formula  symmetry  case  theory  remark  result  expt.
Ba1 In1 Sn1 Zn2  I-4m2  -  PET-MAD-S 1.6 (machine-learned potential)  -  bulk modulus B 45 GPa  -
C7Si  R3m  -  r2SCANh+SOC  -  computed lowest direct bandgap 4.363 eV  -
Co2NiIn2  R3m  on the lattice of Co2NiAl2  DFT (PBEsol)  -  frequency of the lowest Γ-point optical mode (negative values denote imaginary frequencies) 184.6 cm^-1  -
Ni1 Pd1 Sr1 Zn1  R3m  -  MS2  doubtful: it includes the strain energy of another functional's geometry  formation energy per atom -0.24 eV/atom  -
Ge3 Hf4 Si1 Zr4  I4mm  constrained to the Zr4Ti4SiGe3 lattice  PET-MAD-S 1.6 (machine-learned potential)  -  frequency of the lowest Γ-point optical mode (negative values denote imaginary frequencies) 69.49 cm^-1  -
Pb5 S6 Sn1  P-3m1  -  DFT (PBEsol)  -  frequency of the lowest Γ-point optical mode (negative values denote imaginary frequencies) 29.26 cm^-1  -
Al1 Cu1 Nb1 Ru1  F-43m  -  hybrid DFT (HSE06)  doubtful: it includes the strain energy of another functional's geometry  formation energy per atom -0.40 eV/atom  -
MoP  P63/mmc  -  RPA@r2SCAN  -  formation energy per atom -0.62 eV/atom  -
IrGe  P63/mmc  -  LAK  -  computed energy gap 0.00 eV  IrGe (phase not stated): band gap 0 eV (a metal, no gap)
Li1 O2 Rh1  R3m  -  DFT (PBEsol)  without LO-TO splitting  highest-frequency Γ mode without LO–TO splitting 517 cm^-1  -
In2 S1 Se1  Pmn2_1  -  DFT (PBEsol)  doubtful: it relaxed to a cell whose proportions differ from the given one's by over 8%  bulk modulus B 33 GPa  -
BaZnO2  P3121  -3.6% uniaxial strain along [0001]  hybrid DFT (HSE06)  -  computed energy gap 4.09 eV  -
Au1 Ba2 Sr1  P4/mmm  -  AM05  -  formation energy per atom -0.33 eV/atom  -
Be1 Hg2 S1 Te2  P3m1  -  hybrid DFT (HSE06)  -  computed lowest direct bandgap 0.383 eV; hole effective mass m_h* harmonically averaged over directions 0.120 m_0  -
I2 Li1 Rb1  Cmcm  -  BEEF-vdW  -  m_e* 0.35 m_0  -
Sr2Pt2Cd  Immm  -  rev-vdW-DF2  -  atomic volume 25.1 Å³ per atom  volume 24.86 Å³/atom (293 K, diffraction)